First-principles data

Task: estimate the DFT (r2SCAN) result for BaPdIn$_6$ [P4/mmm].
Answer: average volume per atom 26.6 Å³ per atom

Q: What does DFT (r2SCAN) give for Sr$_8$AgZn$_2$ [Cm]?
A: The average volume per atom is 43.1 Å³ per atom.

Q: What does r2SCAN+U give for YMn4Am3O12 [Pm, No. 6]?
A: The average volume per atom is 11.8 Å³ per atom.

Task: estimate the r2SCAN+rVV10 result for InAs [P4$_2$/mnm].
Answer: average volume per atom 29.6 Å³ per atom
In the lab, InAs (F-43m) shows a volume of 27.79 Å³/atom (diffraction).